Calculated properties

beta-cristobalite silicon(IV) oxide (space group I-42d) by DFT-r2SCAN → average volume per atom 15 Å^3/atom [measured: SiO2 (P3221): volume = 12.57 Å³/atom (diffraction)]
B2NP (space group Pmn21) by PBE0 → calculated bandgap energy 2.0 eV
Mg4AuAl (space group I422) by BLYP+SOC → electronic DOS in a window of about ±0.2 eV centered on the Fermi energy 0.409 states/eV per atom
SmYO2Br2 (space group Imma), biaxial ε_∥ = +0.5%, (001) plane by MACE-MPA-0+D3(BJ) (machine-learned potential) → average volume per atom 21 Å^3/atom